Simulation summary

We ran GW (G0W0 from PBE) on 2H-WS2 and found that its calculated E_gap is 1.5 eV. Measurements on WS2 (P63/mmc) find a band gap of 1.35 eV (2H, bulk).
When ordered W0.75Mo0.25O3 in No. 107 (+0.8% uniaxial deformation along [001]) is calculated with r2SCAN, the conduction-band effective mass is 0.27 m_e.
When AuGaTe2 in No. 140 (cell parameters taken from InGaTe2) is calculated with PBEsol, the average nearest-neighbor distance is 2.896 angstrom and the ⟨dNN⟩ (Au site, 4-fold coordination) is 2.724 angstrom.
We ran PBE on TiMoN in I41md (+2.4% uniaxial strain along [100]) and found that its V/N is 12 A^3/atom.
We ran r2SCAN on Hg2O in No. 224 (1.5 GPa) and found that its V/N is 23 A^3/atom.
When HfO2 in P42/nmc is calculated with PBE, the structural energy difference relative to the P21/c form is 51.22 meV/atom.
When Mg2MnSe3 in C2/m (+2% biaxial strain in the (100) plane) is calculated with PBEsol, the lattice parameter a is 6.679 angstrom, the unit-cell parameter b is 11.70 angstrom, the cell length c is 3.779 angstrom, the calculated density is 4.642 g/cm³, the average nearest-neighbor distance is 2.700 angstrom and the shortest Mn–neighbor distance in the first coordination shell is 2.686 angstrom.
When MgCu3O4 in P-43m (at 8 GPa) is calculated with PBE, the calculated E_gap is 0.0 eV.
When AlB2 in No. 191 (+1.5% (10-10) biaxial strain) is calculated with PBEsol, the DOS near EF (about ±0.2 eV) is 0.128 states/eV per atom, the elastic strain energy is 5.356 meV/atom and the average of the two in-plane principal stresses (tension taken as positive) is 6.530 GPa.
When a two-dimensional structure of SnSSe is calculated with PBE (remark: doubtful), the ionization potential is 6.1 eV.
We ran WC on zinc-blende SiGe in F-43m and found that its ΔEf is 0.0 eV/atom.
When BaFCl in No. 216 is calculated with LDA, the frequency of the lowest Γ-point optical mode (negative values denote imaginary frequencies) is 102.1 1/cm.
When MoAsI in No. 62 (+1% (001) biaxial strain) is calculated with PBE+D3(BJ), the DOS near EF (about ±0.4 eV) is 0.601 states/eV per atom, the elastic strain energy is 2.121 meV/atom and the average of the two in-plane principal stresses (tension taken as positive) is 1.466 GPa.
When ordered ScGa0.5Al0.5O3 in No. 8 (+1.5% uniaxial deformation along [100]) is calculated with PBEsol (remark: doubtful), the directional harmonic mean hole mass ⟨1/mh*⟩⁻¹ is 2.063 m_e.
We ran BLYP on CuCrTiSe4 in No. 46 and found that its calculated E_gap is 0.0 eV.
When PtCu in No. 221 is calculated with PBE, the DOS near EF (about ±0.2 eV) is 1.038 states/eV per atom and the ⟨vF⟩ is 3.128 10⁵ m/s.
We ran PBE on PtV2P2Br2 in No. 12 (-2% uniaxial deformation along [100]) and found that its DOS near EF (about ±0.2 eV) is 0.549 states/eV per atom, its elastic strain energy is 3.214 meV/atom and its axial stress under uniaxial loading (tensile positive) is -2.589 GPa.
When ordered Ga0.5Al0.5P0.5As0.5 in No. 25 (+0.5% (001) biaxial strain) is calculated with LDA, the calculated E_gap is 1.3 eV.
When β-tin Si in No. 141 (+1.2% uniaxial deformation along [110]) is calculated with GFN1-xTB (tight binding), the V/N is 17 A^3/atom. In experiments on unstrained Si (Fd-3m), the volume is 20.02 Å³/atom (diffraction).
When AgLiTa2O6 in No. 65 (2 GPa) is calculated with PBE, the conduction-band effective mass is 0.42 m_e.
When hcp Nb in No. 194 is calculated with EAM (force field), the E − E_fcc is 0.00 meV/atom.
We ran HSE06@PBE on CLYC (Cs2LiYCl6) and found that its calculated E_gap is 6.6 eV. Experiment gives Cs2LiYCl6 (Fm-3m) a band gap of 7.5 eV (estimate from optical spectroscopy).
We ran r2SCAN on ordered Mg0.2Hg0.4Zn0.4S in No. 44 and found that its ΔEf is -0.8 eV/atom.
We ran WC on AgO in No. 14 (-0.8% (001) biaxial strain) (remark: doubtful) and found that its elastic strain energy is 0.548 meV/atom and its average of the two in-plane principal stresses (tension taken as positive) is -0.839 GPa.
When Sc2GeSiO7 in No. 8 (+1.5% (001) biaxial strain) is calculated with PBEsol, the elastic strain energy is 2.887 meV/atom and the average of the two in-plane principal stresses (tension taken as positive) is 2.801 GPa.
When LaBiAl2O6 in No. 225 is calculated with SevenNet-l3i5 (machine-learned potential), the ΔEf is -2.7 eV/atom.
We ran HSE06@PBE on rhombohedral KNbO3 in No. 160 and found that its calculated E_gap is 4.3 eV.
When FePtSb in P-62m is calculated with SevenNet-l3i5 (machine-learned potential) (remark: without LO-TO splitting), the highest optical phonon frequency at Γ is 224 1/cm.
When demicheleite-(Cl) (BiSCl) (+1% equibiaxial strain in (001), other strain components zero) is calculated with PBE+D3(BJ), the conduction-band effective mass is 0.81 m_e.
We ran MACE-MPA-0 (machine-learned potential) on Pb3Cd3STe5 in No. 47 and found that its V/N is 31 A^3/atom.
We ran GW (G0W0 from PBE) on Al6P5As in No. 156 (3 GPa) and found that its calculated E_gap is 1.9 eV.
We ran PBE+D3 on La2Cu2In in No. 127 and found that its DOS near EF (about ±0.2 eV) is 0.772 states/eV per atom.